DFT (PBE) gives the (110) facet of AlBAs2 [C2/m] (3.5 Å thick film) an average nearest-neighbour interatomic distance of 2.017 Å, a geometric slab thickness excluding atomic radii of 2.117 Å and a separation of the closest pair of atoms of 1.939 Å. DFT (PBEsol) gives the (101) facet of CuAl2-type AgIn2 (8.7 Å thick film) (remark: doubtful) a DOS near E_F (about ±0.2 eV) of 0.331 states/eV per atom. rigid-ion Morse (force field) gives the (100) facet of tetragonal zirconia (3.6 Å thick film) (remark: doubtful) a γ_surf of 2.15 J m-2. Measurements on ZrO2 (tetragonal, P42/nmc) find a mean surface energy of 0.9 J/m² (powder, nanostructure, surface enthalpy, nanocrystalline, area from XRD crystallite size, oxide melt solution calorimetry). DFT (PBEsol) gives a neutral Sc vacancy (6-fold site) in Sr2Sc2CAs2 [P-6m2] (28-atom cell) a DOS near E_F (about ±0.4 eV) of 0.551 states/eV per atom. PET-OMat-S (machine-learned potential) gives the (0001) facet of Ag (silver) [R-3m] (14.2 Å thick film) a γ_surf of 0.69 J m-2. In experiments on Ag (Fm-3m), the mean surface energy is 1.14 J/m² (crystal-vapor). DFT (PBEsol) predicts that PtNiGeSi [Pmc21] (remark: doubtful: it includes the strain energy of another functional's geometry) has a ΔE_f of -0.51 eV/atom. r2SCAN meta-GGA predicts that ZrGeO4 [I-4m2] (remark: doubtful: it includes the strain energy of another functional's geometry) has a ΔE_f of -2.68 eV/atom. rSCAN gives the (001) facet of W2MoSi6 [C222] (6.6 Å thick film) (remark: doubtful: it includes the strain energy of another functional's geometry) a γ_surf of 2.18 J m-2. MACE-MPA-0 (machine-learned potential) gives HfWCo [Fmmm] a ΔE_f of -0.13 eV/atom. PBE0@PBE predicts that the (100) surface of LaSi2NbO8 [I-4m2] (3.5 Å film) has an E_vac − E_VBM of 8.30 eV. DFT (PBE) gives a neutral vacant hafnium site (site 2 of 2) in Hf3TaNb2C6 [P-3m1] (36-atom simulation cell, with respect to the elemental phases) a defect formation enthalpy ΔH_f of 6.60 eV. DFT (PBE) predicts that a lead-on-gallium substitution in ScIn2GaO6 [R3] (1 out of 4) has a highest spin moment of any atom of 0.119 μ_B. PBE+D3(BJ) gives an arsenic-on-sulfur substitution in demicheleite-(Cl) (bismuth sulfochloride) (1 out of 8) a lattice parameter a of 7.864 Å, a unit-cell parameter b of 4.013 Å, a length of lattice vector c of 9.669 Å, an average distance from the dopant site to its 3 nearest neighbors of 2.813 Å and an atomic volume change ΔΩ/Ω_0 of 0.596 %. r2SCAN meta-GGA gives a neutral selenium-on-sulfur antisite in ordered PbS0.5Se0.5 [Pmm2] (32-atom simulation cell) a computed largest gap near E_F of 0.452 eV and a computed energy of the lowest unoccupied state relative to the highest occupied state of 0.452 eV. In the lab, undoped PbS0.5Se0.5 (alloy, Fm-3m) shows a band gap of 0.33 eV (300 K). MACE-MPA-0 (machine-learned potential) predicts that Rb3AuGe4 [Pmmn] has a cell volume per atom of 34.0 Å³/atom. In experiments on Rb3AuGe4 (Pmmn), the volume is 32.68 Å³/atom (diffraction). PET-OMat-S (machine-learned potential) gives the (11-20) facet of ordered Mg0.5Zn0.5O [P3m1] (9.9 Å thick film) a γ_surf of 1.13 J m-2.